Li5Tl2 [R-3m] by r2SCAN (remark: metallic, and in good metals electrons carry most of the heat) → electronic thermal conductivity from the Wiedemann–Franz law at room temperature 37 W m-1 K-1, Pugh's ductility index (B/G) 1.58, longitudinal wave velocity 2.93 km s⁻¹, S-wave velocity V_S 1.71 km s⁻¹, average speed of sound 1.90 km s⁻¹, θ_Debye 214 K, κ_L,min 0.50 W m-1 K-1
DyGa3 [R-3m] by r2SCAN (remark: metallic, and in good metals electrons carry most of the heat) → electronic thermal conductivity from the Wiedemann–Franz law at room temperature 23 W m-1 K-1, Pugh's ductility index (B/G) 1.57, longitudinal wave velocity 4.20 km s⁻¹, S-wave velocity V_S 2.46 km s⁻¹, average speed of sound 2.73 km s⁻¹, θ_Debye 305 K, κ_L,min 0.72 W m-1 K-1
BaCuZnAl [R3m] by r2SCAN (remark: metallic, and in good metals electrons carry most of the heat) → electronic thermal conductivity from the Wiedemann–Franz law at room temperature 24 W m-1 K-1, Pugh's ductility index (B/G) 2.21, longitudinal wave velocity 3.94 km s⁻¹, S-wave velocity V_S 2.09 km s⁻¹, average speed of sound 2.34 km s⁻¹, θ_Debye 241 K, κ_L,min 0.54 W m-1 K-1
Sc4SbTe3 [I4/mmm] by r2SCAN+rVV10 (remark: metallic, and in good metals electrons carry most of the heat) → electronic part of the thermal conductivity (WF law, r2SCAN, 300 K) 19 W m-1 K-1, Pugh's ductility index (B/G) 1.89, longitudinal wave velocity 4.59 km s⁻¹, S-wave velocity V_S 2.56 km s⁻¹, average speed of sound 2.85 km s⁻¹, θ_Debye 289 K, κ_L,min 0.63 W m-1 K-1
HfTaGa [Fmmm] by r2SCAN (remark: metallic, and in good metals electrons carry most of the heat) → electronic thermal conductivity from the Wiedemann–Franz law at room temperature 27 W m-1 K-1, Pugh's ductility index (B/G) 1.48, longitudinal wave velocity 4.86 km s⁻¹, S-wave velocity V_S 2.90 km s⁻¹, average speed of sound 3.21 km s⁻¹, θ_Debye 365 K, κ_L,min 0.87 W m-1 K-1
Ru2CuAl3 [Cmmm] by r2SCAN (remark: metallic, and in good metals electrons carry most of the heat) → electronic thermal conductivity from the Wiedemann–Franz law at room temperature 51 W m-1 K-1, Pugh's ductility index (B/G) 1.75, longitudinal wave velocity 6.77 km s⁻¹, S-wave velocity V_S 3.85 km s⁻¹, average speed of sound 4.28 km s⁻¹, θ_Debye 541 K, κ_L,min 1.4 W m-1 K-1
LaRu2SiP [I4mm] by r2SCAN (remark: metallic, and in good metals electrons carry most of the heat) → electronic thermal conductivity from the Wiedemann–Franz law at room temperature 28 W m-1 K-1, Pugh's ductility index (B/G) 1.42, longitudinal wave velocity 5.68 km s⁻¹, S-wave velocity V_S 3.43 km s⁻¹, average speed of sound 3.79 km s⁻¹, θ_Debye 435 K, κ_L,min 1.0 W m-1 K-1
SrMgIn2Al [I-4m2] by r2SCAN (remark: metallic, and in good metals electrons carry most of the heat) → electronic thermal conductivity from the Wiedemann–Franz law at room temperature 46 W m-1 K-1, Pugh's ductility index (B/G) 1.38, longitudinal wave velocity 4.39 km s⁻¹, S-wave velocity V_S 2.67 km s⁻¹, average speed of sound 2.94 km s⁻¹, θ_Debye 295 K, κ_L,min 0.61 W m-1 K-1
CsRu2As2 [I4/mmm] by r2SCAN (remark: metallic, and in good metals electrons carry most of the heat) → electronic thermal conductivity from the Wiedemann–Franz law at room temperature 23 W m-1 K-1, Pugh's ductility index (B/G) 1.85, longitudinal wave velocity 3.36 km s⁻¹, S-wave velocity V_S 1.88 km s⁻¹, average speed of sound 2.09 km s⁻¹, θ_Debye 215 K, κ_L,min 0.47 W m-1 K-1
BaScSn [P4/nmm] by r2SCAN (remark: metallic, and in good metals electrons carry most of the heat) → electronic thermal conductivity from the Wiedemann–Franz law at room temperature 9.4 W m-1 K-1, Pugh's ductility index (B/G) 1.61, longitudinal wave velocity 3.51 km s⁻¹, S-wave velocity V_S 2.04 km s⁻¹, average speed of sound 2.27 km s⁻¹, θ_Debye 207 K, κ_L,min 0.40 W m-1 K-1
Au [R-3m] by r2SCAN (remark: metallic, and in good metals electrons carry most of the heat) → electronic thermal conductivity from the Wiedemann–Franz law at room temperature 210 W m-1 K-1, Pugh's ductility index (B/G) 6.85, longitudinal wave velocity 3.13 km s⁻¹, S-wave velocity V_S 1.09 km s⁻¹, average speed of sound 1.24 km s⁻¹, θ_Debye 142 K, κ_L,min 0.44 W m-1 K-1 [measured: Au (Fm-3m): longitudinal speed of sound = 3240 m/s, or 3.24 km/s (293 K, hard-drawn), transverse speed of sound = 1.176 km/s (298 K, quasi-isotropic), mean speed of sound = 1.362 km/s (Debye average of CRC Handbook measured speeds); Au (phase not stated): Debye temperature = 165 K (low temperature limit)]
Y2Ir2In [Immm] by r2SCAN (remark: metallic, and in good metals electrons carry most of the heat) → electronic thermal conductivity from the Wiedemann–Franz law at room temperature 14 W m-1 K-1, Pugh's ductility index (B/G) 3.06, longitudinal wave velocity 4.06 km s⁻¹, S-wave velocity V_S 1.94 km s⁻¹, average speed of sound 2.18 km s⁻¹, θ_Debye 234 K, κ_L,min 0.57 W m-1 K-1
ScRuSi [P-62m] by r2SCAN (remark: metallic, and in good metals electrons carry most of the heat) → electronic thermal conductivity from the Wiedemann–Franz law at room temperature 8.3 W m-1 K-1, Pugh's ductility index (B/G) 1.56, longitudinal wave velocity 7.08 km s⁻¹, S-wave velocity V_S 4.16 km s⁻¹, average speed of sound 4.61 km s⁻¹, θ_Debye 552 K, κ_L,min 1.4 W m-1 K-1 [measured: ScRuSi (orthorhombic Co2P-type (TiNiSi-type), Pnma): Debye temperature = 388 K (calorimetric, low-temperature specific heat)]
RhGa3 [Cmcm] by r2SCAN (remark: metallic, and in good metals electrons carry most of the heat) → electronic thermal conductivity from the Wiedemann–Franz law at room temperature 22 W m-1 K-1, Pugh's ductility index (B/G) 2.76, longitudinal wave velocity 4.49 km s⁻¹, S-wave velocity V_S 2.22 km s⁻¹, average speed of sound 2.49 km s⁻¹, θ_Debye 297 K, κ_L,min 0.80 W m-1 K-1
Rh2CuGa [Fm-3m] by r2SCAN (remark: metallic, and in good metals electrons carry most of the heat) → electronic thermal conductivity from the Wiedemann–Franz law at room temperature 110 W m-1 K-1, Pugh's ductility index (B/G) 2.58, longitudinal wave velocity 5.52 km s⁻¹, S-wave velocity V_S 2.79 km s⁻¹, average speed of sound 3.13 km s⁻¹, θ_Debye 395 K, κ_L,min 1.1 W m-1 K-1
Ti3CN2 [Immm] by r2SCAN (remark: metallic, and in good metals electrons carry most of the heat) → electronic thermal conductivity from the Wiedemann–Franz law at room temperature 47 W m-1 K-1, Pugh's ductility index (B/G) 1.38, longitudinal wave velocity 10.4 km s⁻¹, S-wave velocity V_S 6.29 km s⁻¹, average speed of sound 6.95 km s⁻¹, θ_Debye 970 K, κ_L,min 2.8 W m-1 K-1